Computed values

crystal & symmetry & case & functional & result & measured \\
\hline
Fr₂TlLuCl₆ & Fm3̄m, #225 & - & HSEsol & mean atomic volume 35.1 Å³/atom & - \\
AgCrTiS₄ & I2₁2₁2₁, #24 & - & r²SCAN & site magnetic moment (max.) 2.76 μB; volume magnetization μ0M 0.00 T; energy advantage of parallel spin alignment over the best alternative arrangement -6 meV per magnetic atom & - \\
RaHfF₆ & Fm3̄m, #225 & - & GGA-PBEsol & theoretical minimum direct band gap 7.03 eV & - \\
InAs & P6₃/mmc, #194 & - & GGA-PBE & mean atomic volume 24.1 Å³/atom & InAs (F-43m): volume = 27.79 Å³/atom (diffraction) \\
GeVO₄ & I4₁md, #109 & - & r2SCAN+U & E_form -2.20 eV/atom & - \\
PaPtGa & P6̄2m, #189 & - & GGA-PBEsol & mean atomic volume 19.2 Å³/atom & - \\
GaAl3O6 & P2 & - & GGA-PBE & magnetization M 0.00 μB per atom & - \\
SrGe(AsO₄)₂ & C2/m, #12 & - & HSE & E_form -1.77 eV/atom & - \\
VFe₃ & P4/mmm, #123 & - & r²SCAN & site magnetic moment (max.) 2.82 μB; volume magnetization μ0M 1.35 T; abs((N_↑ − N_↓)/(N_↑ + N_↓)) at EF 9 % & - \\
KAlTe₂ & C2/c, #15 & - & r²SCAN & mean atomic volume 37.2 Å³/atom & - \\
CaTi₂O₄ & I4₁22, #98 & - & r²SCAN & density ρ 4.07 g/cc; cohesive energy 6.41 eV/atom & - \\
HfVSi & I4/mmm, #139 & - & r²SCAN & mean atomic volume 15.9 Å³/atom & - \\
MnVSe₂ & P3̄m1, #164 & double counting: following, kelvin: 600 & PBEsol+DMFT at 600 K & proportion of states on the magnetic ions at that gap's poorer edge 60 % & - \\
MnClF & Pmn2₁, #31 & - & r2SCAN+U & largest altermagnetic splitting between spin-up and spin-down bands 0.29 eV; average altermagnetic spin splitting 0.060 eV; energy gain of the most stable altermagnetic configuration over the lowest non-altermagnetic one 4.0 meV per magnetic atom & - \\
EuB₂O₃F₂ & P31m, #157 & - & PBE0 & electronic band gap at the PBE0 level 5.78 eV & - \\
FeB-type HfSi & - & - & r²SCAN & magnetization M 0.00 μB per atom & - \\
KNiCrF₆ & Imma, #74 & - & r2SCAN+U+rVV10 & mean atomic volume 14.4 Å³/atom & - \\
KTlAg2Se2 & P21/m & - & r2SCAN+rVV10 & magnetization M 0.00 μB per atom & - \\
Ba2Ca3Si7 & P-62m & - & r²SCAN & compression modulus 55 GPa & - \\
BeBrF & P6̄2m, #189 & - & r2SCAN+rVV10 & theoretical band-gap energy 5.92 eV & - \\
PbLuCuTe₃ & Cmcm, #63 & - & r2SCAN+rVV10 & mean atomic volume 27.9 Å³/atom & - \\
LuYAg₂Se₄ & R3̄m, #166 & - & r2SCAN+rVV10 & magnetization M 0.00 μB per atom & - \\
Ba₂MnIF₅ & Immm, #71 & - & HSE & site magnetic moment (max.) 4.29 μB; volume magnetization μ0M 0.00 T; energy advantage of parallel spin alignment over the best alternative arrangement -8 meV per magnetic atom & - \\
Mn2NiAuSb2 & P-4m2 & transition: Curie & PBE linear response, mean field & linear-response mean-field estimate of the Curie point 451 K & - \\